First-principles data

SevenNet-0+D3(BJ) (machine-learned potential) gives tetragonal SrHfO₃ (space group I4/mcm) an average volume per atom of 13.7 Å³ per atom. AM05 predicts that Ti3TaSi8 (space group Cm) (+2.4% uniaxial strain along [010]) has an electronic density of states near the Fermi level (within about 0.4 eV) of 0.334 states/eV per atom. PBE+D3(BJ) gives SeS₂ (space group C2) (C2 ordering, 33% unlike pairs) a ρ of 3.335 g/cm³, a mean NN distance of 2.138 angstrom, a unit cell dimension a of 7.142 angstrom, a unit cell dimension b of 4.296 angstrom, a lattice constant c of 9.291 angstrom and an angle between the a and c axes of the conventional cell of 90.78 °. GGA-PBE gives Si₃Ge₃N₈ (space group Pm) ((001) biaxial strain, ε = -2.4%) a unit cell dimension a of 7.679 angstrom, a unit cell dimension b of 2.941 angstrom, a lattice constant c of 7.952 angstrom, a ρ of 4.364 g/cm³, a mean NN distance of 1.758 angstrom and a min. Si–1NN distance of 1.717 angstrom. HSE06@PBE gives AgInAsCl (space group P3m1) a theoretical band gap of 1.02 eV. GGA-PBE predicts that Ti6CoCu (space group P-6m2) has a ρ of 5.521 g/cm³, a mean NN distance of 2.686 angstrom, a unit cell dimension a of 5.514 angstrom, a lattice constant c of 4.679 angstrom and an average distance from the Ti site to its 12 nearest neighbors of 2.799 angstrom. GGA-PBE gives Pt₃Cu (space group Pmmm) (under uniaxial strain of +2.4% in the [001] direction, other dimensions fixed) a mean NN distance of 2.744 angstrom, a min. Pt–1NN distance of 2.729 angstrom and a distance from platinum to the furthest atom in its first coordination sphere of 2.886 angstrom. MACE-MPA-0 (machine-learned potential) predicts that Mg₂Ni (space group I4/mcm) has a Hill shear modulus of 26.43 GPa, an isotropic Young's modulus in the Voigt–Reuss–Hill (VRH) scheme of 69.01 GPa, an energy relative to the P6222 phase of 4.65 meV/atom, a Poisson's ratio (Hill) of 0.305, a longitudinal acoustic velocity (polycrystalline average) of 5.250 km s⁻¹ and a transverse sound velocity vt of the polycrystalline aggregate of 2.779 km s⁻¹. GGA-PBEsol predicts that Ag₂LaNdO₄ (space group I4̄m2) (in the unit cell of Na₂LaNdO₄) has an electronic density of states near the Fermi level (within about 0.2 eV) of 1.484 states/eV per atom, a degree of spin polarisation around EF of 97.71 % and a max. atomic spin moment ms of 2.750 μB. GGA-PBE gives SrSc₂HfO₆ (space group R32) a ρ of 5.783 g/cm³, a mean NN distance of 2.052 angstrom, a unit cell dimension a of 5.673 angstrom, a lattice constant c of 13.97 angstrom and an average distance from the Hf site to its 3 nearest neighbors of 1.990 angstrom. Experimentally, unstrained HfS2 (1T, CdI2-type, P-3m1) has a band gap of 1.99 eV (300 K, optical absorption). GW (G0W0 from PBE) gives 1T-HfS₂ (space group P3̄m1) ((0001) biaxial strain, ε = -3%) a theoretical band gap of 1.44 eV. GGA-PBEsol predicts that Li₄YTaO₆ (space group C2) (+0.8% uniaxial strain parallel to [100]) has an energy difference ΔE with respect to the unstrained lattice of 0.120 meV/atom and a σ (uniaxial, tension positive) of 0.754 GPa.